DFT results

At the r²SCAN+rVV10 level, HfOS [P63mc] shows a cell volume per atom of 15.6 Å^3/atom.

According to PBEsol, trigonal N3ScZr2 [P-3m1] has a cell volume per atom of 11.6 Å^3/atom.

As measured, BeCu (Pm-3m) has a volume of 9.82 Å³/atom (diffraction). At the r²SCAN level, hexagonal BeCu [P63/mmc] shows a cell volume per atom of 9.6 Å^3/atom.

Experiment gives F2Ni (P42/mnm) a volume of 11.11 Å³/atom (diffraction). According to HSE06, orthorhombic F2Ni [Pbcn] has a cell volume per atom of 11.1 Å^3/atom.

According to r²SCAN, orthorhombic CaGeN2 [Pna21] has a cell volume per atom of 13.6 Å^3/atom.

According to r²SCAN+rVV10, rhombohedral As3Cd3GeHg3Se12Tl [R3] has a cell volume per atom of 28.6 Å^3/atom.

When STl2 (R3) is measured, the volume is 28.91 Å³/atom (diffraction). According to HSE06+D3, hexagonal STl2 [P63/mmc] has a cell volume per atom of 29.2 Å^3/atom.

According to r²SCAN, hexagonal LuP2Ta [P63/mmc] has a cell volume per atom of 17.9 Å^3/atom.

At the r²SCAN+rVV10 level, tetragonal SbScZn [P4/nmm] shows a cell volume per atom of 21.3 Å^3/atom.

At the r²SCAN level, In16O17 [I-4m2] shows a cell volume per atom of 17.5 Å^3/atom.

At the r²SCANh level, trigonal O6TaTiY [P312] shows a cell volume per atom of 12.4 Å^3/atom.

According to LDA, tetragonal La2NPb [P4/nmm] has a cell volume per atom of 26.0 Å^3/atom.

According to r²SCAN, Cu2Ge2AsP3 [Pmn21] has a cell volume per atom of 19.1 Å^3/atom.

At the r²SCAN+rVV10 level, orthorhombic Cd2InSbTe2 [Pmn21] shows a cell volume per atom of 34.6 Å^3/atom.

At the r²SCAN+D4 level, Ge11S14 [Amm2] shows a cell volume per atom of 24.9 Å^3/atom.

At the r²SCAN level, cubic ReTiW2 [F-43m] shows a cell volume per atom of 15.4 Å^3/atom.

At the r²SCAN level, SnGeSi2 [Pna21] shows a cell volume per atom of 23.9 Å^3/atom.

According to r²SCAN, monoclinic Ga2MgS2Se2 [C2] has a cell volume per atom of 23.9 Å^3/atom.

At the r²SCAN level, tetragonal Al3Fe9S16 [P-4m2] shows a cell volume per atom of 18.0 Å^3/atom.

According to r²SCAN, ScMgRuSb [F-43m] has a cell volume per atom of 17.5 Å^3/atom.

According to r²SCAN, rhombohedral Al3Sc4Zn [R-3m] has a cell volume per atom of 19.0 Å^3/atom.

At the r²SCAN level, orthorhombic BaRbSb [Pnma] shows a cell volume per atom of 45.9 Å^3/atom.

According to r²SCAN, Pr2MgNiO6 [P31c] has a cell volume per atom of 11.7 Å^3/atom.

When Mn2O7Sb2 (P3121) is measured, the volume is 11.80 Å³/atom (diffraction). According to r²SCAN+U, trigonal Mn2O7Sb2 [P31] has a cell volume per atom of 12.0 Å^3/atom.